First-principles data

- orthorhombic RhPdSn(010) (space group Pnma): r2SCAN meta-GGA E_vac − EF 4.68 eV
- tetragonal Fe₅Ni₃ (space group P4/mmm), pH: 7: a Pourbaix diagram (r2SCAN, with tabulated energies of ions and oxides) ΔG_pbx (pH 7, 1.23 V) 3.27 eV per atom, fraction of non-O, non-H atoms dissolved or released as gas at pH 7 and 1.23 V 6 %, Pilling–Bedworth ratio for the O-containing solids formed at pH 7 and 1.23 V 2.0
- YBiO3 (space group R3c): r2SCAN+rVV10 crystal density 7.41 g/cm^3, energy relative to the most stable decomposition products 62 meV per atom, cohesive energy 5.68 eV per atom
- Mg3MoO6 (space group R-3), temperature: 300: Boltzmann equation in r2SCAN isotropic average of the lattice thermal conductivity at 300 K at the r2SCAN level 3.24 W m⁻¹ K⁻¹, minimum over directions of the lattice thermal conductivity κl at 300 K from r2SCAN Boltzmann transport 3.04 W m⁻¹ K⁻¹, max-to-min anisotropy ratio of the phonon thermal conductivity at 300 K from r²SCAN BTE calculations 1.10, mean relative phonon linewidth at 300 K (r2SCAN) 4.7 %, fractional contribution of intermode tunnelling to κph at T = 300 K from the phonon Boltzmann equation in r2SCAN 27.79 %
- hexagonal YGa₃ (space group P6₃/mmc): r2SCAN meta-GGA phonon-limited resistivity at 300 K along the most conductive direction (r2SCAN, with any spin-orbit correction) 11.02 μΩ cm
- tetragonal CuZn₂AlS₄ (space group I-42m): Boltzmann equation in r2SCAN fractional contribution of intermode tunnelling to κph at T = 300 K from the phonon Boltzmann equation in r2SCAN 1.31 %, max-to-min anisotropy ratio of the phonon thermal conductivity at 300 K from r²SCAN BTE calculations 1.01, minimum over directions of the lattice thermal conductivity κl at 300 K from r2SCAN Boltzmann transport 12.13 W m⁻¹ K⁻¹, average relative linewidth ⟨Γ/ω⟩ at 300 K from the r2SCAN phonon Boltzmann equation 2.39 %, directionally averaged lattice thermal conductivity κL at 300 K from the r2SCAN phonon BTE 12.18 W m⁻¹ K⁻¹
- tetragonal BiGa₂S₄ (space group P4/nnc): HSE06+D3 calculated VBM–CBM gap 3.25 eV
- Ba4HfAs4 (space group P42/nmc): r2SCAN+rVV10 bulk modulus 41 GPa
- ScHf4N5 (space group R-3m): Meep, on r2SCAN wire-grid PER at 365 nm 2.2 dB, optical transmission through the wire-grid polarizer (WGP) at 365 nm 61 %
- Nd3Mg4In4 (space group Immm): r2SCAN+rVV10 bulk modulus 55 GPa
- trigonal La₃BiSe₂ (space group P-3m1): r2SCAN meta-GGA magnetic moment per atom 0.00 μB per atom
- trigonal DyFe₂Al (space group P-3m1): r2SCAN+DMFT at 600 K with a fixed double counting, paramagnetic, with an assumed rate for phonons ρ(T = 600 K) calculated within DMFT 151 μΩ cm, thermopower at 600 K from DMFT -2.1 μV/K
- monoclinic BiTa₃O₉ (space group P2₁/m): HSE06 hybrid DFT formation energy -2.62 eV per atom
- orthorhombic SrPdCu (space group Imma): r2SCAN meta-GGA magnetic moment per atom 0.00 μB per atom
- wurtzite CdS (space group P6₃mc): r2SCAN+rVV10 bulk modulus 63 GPa; vs observed: bulk modulus = 62.6 GPa (wurtzite)
- ferroelectric LiNbO₃ (space group R3c): r2SCAN meta-GGA lattice thermal conductivity along the most conductive direction at 300 K (BTE, r2SCAN) 5.52 W m⁻¹ K⁻¹